DFT results

| compound | space group | case | theory | remark | result | experiment |
|---|---|---|---|---|---|---|
| ZrWNbC3 | P3m1, No. 156 | - | PET-OMAD-S (machine-learned potential) | without LO-TO splitting | highest optical phonon frequency at Γ 678 cm-1 | - |
| GaAlAsSb | R3m, No. 160 | - | PBEsol | - | calculated density 4.709 g/cc; ⟨dNN⟩ 2.524 Å; a 4.181 Å; unit cell dimension c 41.01 Å; mean bond length between the As site and its 4 nearest neighbours 2.511 Å | - |
| MgZn5O6 | P3m1 | -1.5% biaxial strain in the (10-10) plane | PBE | - | calculated energy band gap 1.2 eV | - |
| In | Cmme, No. 67 | at 1 GPa | LDA (VWN) | - | mean density of states in a window of roughly ±0.4 eV centred on EF 0.470 states/eV per atom | - |
| TaNbAl6 | Cmmm | -0.75% biaxial strain in the (010) plane | PBEsol | - | cell volume per atom 15 Å3/atom | - |
| Mg3CdZn2Se6 | P3m1 | - | MACE-MPA-0 (machine-learned potential) | - | formation energy from the elements -1.0 eV per atom | - |
| TlGaSeTe | R3m, No. 160 | - | PBE+D3(BJ) | doubtful | unit cell dimension c 24.80 Å | - |
| Cd4HgS5 | Imm2, No. 44 | +2% biaxial strain in the (001) plane | r2SCAN+rVV10 | - | CBM effective mass 0.12 m_0 | - |
| Al2AsP | P3m1 | - | LDA+SOC | - | formation energy from the elements -0.5 eV per atom | - |
| InBAl2P4 | Pm, No. 6 | - | LDA | without LO-TO splitting | highest optical phonon frequency at Γ 645 cm-1 | - |
| Si2GeSn | P3m1, No. 156 | +2% biaxial strain in the (0001) plane, other dimensions held | PBE | without LO-TO splitting | highest optical phonon frequency at Γ 358 cm-1 | - |
| beta-Ti | - | - | PBE | - | cell volume per atom 17 Å3/atom | volume 17.68 Å³/atom (298 K, diffraction) |
| Sb2Te3 | R-3m, No. 166 | - | PBE+D3(BJ) | - | a 4.272 Å; unit cell dimension c 29.87 Å; calculated density 6.609 g/cc; ⟨dNN⟩ 3.034 Å | a = 4.262, c = 30.45 Å (tetradymite structure), density 6.44 g/cm³ (298 K) |
| WMoCo6 | P-6m2, No. 187 | +3% uniaxial strain along [11-20], other dimensions held | PBE | - | ⟨dNN⟩ 2.514 Å; shortest bond length from Co to its first coordination sphere 2.498 Å; longest center-to-vertex distance in the Co coordination polyhedron 2.713 Å | - |
| Fe2Co2PdNi | Cm, No. 8 | - | LDA | - | net magnetic moment μ 1.6 Bohr magnetons per atom | - |
| layered alpha-LiAlO2 | - | +1% biaxial strain in the (11-20) plane, other dimensions held | revPBE | - | calculated lowest direct band-gap energy E_dir 6.840 eV | - |